Compound, Symmetry, Method, Result, observed
orthorhombic Sr2RhIrGe2, #72, r2SCAN+rVV10, "mean ε2 over 800–2500 nm (interband only, no Drude term) 16", -
Ag2Te, P4212, r2SCAN+rVV10, formation energy per atom -0.04 eV per atom, Ag2Te (P21/c): formation enthalpy = -37.3 kJ/mol
monoclinic RaAc2F8, #12, r2SCAN, atomic volume 17.7 Å³/atom, -
tetragonal La2NiAuN, #123, r2SCAN, ρ × λ (worst axis) 14.4 ×10⁻¹⁶ Ω m²; spin polarization of the current 18 %, -
monoclinic KCeAgSe3, #11, r2SCAN+rVV10 shifted to the HSE06 gap, refractive index extrapolated to infinite wavelength 2.66; ε_inf 7.06; index of refraction n for 589 nm light 3.06; Δn(λ → ∞) 0.437; birefringence (λ = 589 nm) 0.559; direct optical absorption onset E_onset at 1 μm⁻¹ 1.15 eV, -
monoclinic Y6SbTe3S2, #12, r2SCAN+rVV10, "plasma frequency 3.02 eV; r.m.s. Fermi speed 4.73 ×10⁵ m/s; resistivity–mean free path product (ρλ) 27.0 ×10⁻¹⁶ Ω m²; ωp,min 1.99 eV; highest plasma frequency ωp in any direction 3.50 eV; resistivity–mean free path product along the best axis 21.3 ×10⁻¹⁶ Ω m²", -
hexagonal CaTa6Sn6, #191, r2SCAN, electric field gradient Vzz at Ca -1.18 ×10²¹ V/m²; (Vxx − Vyy)/Vzz at the Ca site 0.00; unsigned quadrupole coupling constant (QCC) of Ca 1.16 MHz; highest pure quadrupole resonance frequency of calcium 0.249 MHz; electric field gradient Vzz at Ta 31.2 ×10²¹ V/m²; (Vxx − Vyy)/Vzz at the Ta site 0.97, -
tetragonal ordered Hf0.5Ti0.5Rh, #123, r2SCAN, bulk modulus K 199 GPa, -
cubic MoCrFe4, #216, r2SCAN, avg. Bader charge (Mo) 0.27 e; avg. Bader charge (Cr) 0.60 e; avg. Bader charge (Fe) -0.22 e, -
Sc5PtZn4, P4/mmm, r2SCAN, "spectral width of the indefinite-permittivity range 0.00 eV; mean ε2 over 800–2500 nm (interband only, no Drude term) 15", -
monoclinic In2S3, #12, r2SCAN, effective mass mn* for electrons 20° away from the c axis 0.12 m_0; conduction-band effective mass 20° off the bc-plane normal 0.15 m_0; b-axis electron effective mass 0.16 m_0, -
monoclinic Mg4GaSn, #12, r2SCAN, atomic volume 21.4 Å³/atom, -